Computed values

r²SCAN+SOC predicts that AuAgIn3Sn (space group Pmm2, #25) (1.5 GPa) has a calculated band gap of 0.0 eV.
HISS gives Pb2C (space group I-4m2) (remark: doubtful) a density of states within about 0.2 eV of the Fermi level of 0.380 states/eV per atom.
In the lab, AgGaSSe (alloy, I-42d) shows a band gap of 2.33 eV (nanostructure, UV-vis absorption edge extrapolation). evGW0@PBEsol gives AgGaSSe (space group I212121, #24) (lattice fixed to that of AgInSSe) a calculated band gap of 1.2 eV.
r²SCAN+D3(BJ) gives MgPtO3 (space group R3c) a volume of 10 Å³ per atom.
evGW0@PBEsol gives Al4Se3S3 (space group Cm) (-1% uniaxial strain along [001]) a calculated smallest direct gap of 2.622 eV.
HISS predicts that MoNi4 (space group I4/m) (-3% biaxial strain in the (001) plane) has a density of states within about 0.2 eV of the Fermi level of 0.592 states/eV per atom, an energy relative to the unstrained cell of 18.13 meV/atom and a mean in-plane stress, positive in tension of -9.142 GPa.
PBEsol gives Ti2SbP (space group P63/mmc, #194) a density of states within about 0.2 eV of the Fermi level of 0.345 states/eV per atom.
PBEsol gives AgAlS2 (space group P3m1) an energy relative to the R-3m structure of 8.84 meV/atom.
optB86b-vdW gives ScNi4Al (space group Cmmm, #65) a density of states within about 0.4 eV of the Fermi level of 0.682 states/eV per atom.
r2SCAN gives BaScLiSSe2 (space group Cmcm, #63) ((100) biaxial strain, ε = -1%) a static permittivity of 16.
HSE06 predicts that In6NPSb4 (space group Pmm2, #25) has a volume of 29 Å³ per atom.
r2SCAN gives Pb6SnS7 (space group R-3m, #166) (remark: without LO-TO splitting) a top optical phonon of 237 cm⁻¹.
rVV10 predicts that In2S2BrI (space group Cm, #8) has a volume of 31 Å³ per atom.
r2SCAN predicts that VNiSi (space group C2/m, #12) has a resistivity at 300 K of 46 μΩ cm.
r2SCAN predicts that BaLa2Au (space group P4mm, #99) has a resistivity times mean free path, ρλ (in the basal plane) of 15.84 10⁻¹⁶ Ω m² and a resistivity times mean free path, ρλ (along c) of 18.54 10⁻¹⁶ Ω m².
LDA gives MgZr2In (space group Fm-3m, #225) a calculated band gap of 0.0 eV.
When unstrained Mo2GaC (P63/mmc) is measured, the band gap is 0 eV (a metal, no gap). r2SCAN gives MAX-phase Mo2GaC ((0001) biaxial strain, ε = +1%) a calculated band gap of 0.0 eV.
PBEsol gives Fr2CdH4 (space group I4/mmm, #139) (sheared by +1.8% between the [001] and [110] axes) (remark: without LO-TO splitting) a top optical phonon of 1087 cm⁻¹.
HSE06 predicts that Zr4InAl (space group P-6m2, #187) (remark: doubtful: it includes the strain energy of another functional's geometry) has an energy of formation of -0.4 eV per atom.
PET-MAD-S 1.6 (machine-learned potential) gives BeCdSe2 (space group Pmn21, #31) a bulk modulus of 58 GPa.
LAK gives In2Ni2BiSb (space group P-4m2, #115) (remark: doubtful: it includes the strain energy of another functional's geometry) an energy of mixing from InNiSb and InNiBi in the F-43m structure of 2.643 meV/atom.
PBEsol gives CaTaVO6 (space group Cm, #8) a density of 4.225 g/cm³, a mean distance to the nearest neighbour of 1.826 Å, a lattice constant b of 3.710 Å, a lattice constant c of 7.390 Å, a mean distance from V to its 5 nearest neighbours of 1.836 Å and a mean distance from Ta to its 5 nearest neighbours of 1.932 Å.
PET-OMAD-S (machine-learned potential) gives Sb4GaNAs4 (space group I-4) a shear modulus (Hill average) of 11.21 GPa, a Young's modulus (Hill average) of 31.02 GPa, an elastic constant C11 of 57.46 GPa, an elastic constant C12 of 32.77 GPa, an elastic constant C13 of 35.22 GPa and an elastic constant C33 of 87.63 GPa.
PBEsol predicts that In2AsSb (space group R-3m) has an elastic Debye temperature of 209.1 K.
WC gives ZrNi2Si2 (space group I4/mmm, #139) (2.5 GPa) a density of states within about 0.2 eV of the Fermi level of 0.595 states/eV per atom.
PBEsol predicts that ZrZnIn (space group P63/mmc, #194) has a density of states within about 0.2 eV of the Fermi level of 0.832 states/eV per atom, a Drude plasma energy (mean over directions) of 3.607 eV, a Drude plasma energy (along c) of 4.106 eV, a resistivity times mean free path, ρλ (mean over directions) of 14.38 10⁻¹⁶ Ω m², a resistivity times mean free path, ρλ (in the basal plane) of 16.33 10⁻¹⁶ Ω m² and a resistivity times mean free path, ρλ (along c) of 11.61 10⁻¹⁶ Ω m².
PET-OMAD-S (machine-learned potential) gives InAl2GaAs2Sb2 (space group Pm) (+0.75% biaxial strain in the (010) plane) (remark: without LO-TO splitting) a top optical phonon of 337 cm⁻¹.
PBEsol gives SrCa3Cu (space group Pm-3m) (remark: doubtful) a density of states within about 0.2 eV of the Fermi level of 1.168 states/eV per atom.
r²SCAN+SOC predicts that K4Sr4AsPBi2 (space group I4mm, #107) has a mean electron mass of 0.22 electron masses.
PET-MAD-S 1.6 (machine-learned potential) gives W5Ru3 (space group P-4m2, #115) a volume of 15 Å³ per atom.
r2SCAN gives Na3ScP2O8 (space group C2/m, #12) a calculated smallest direct gap of 4.853 eV.
HSE06 predicts that Fe4HfSi3 (space group P4/mmm, #123) ((001) biaxial strain, ε = -3%) (remark: without LO-TO splitting) has a top optical phonon of 472 cm⁻¹.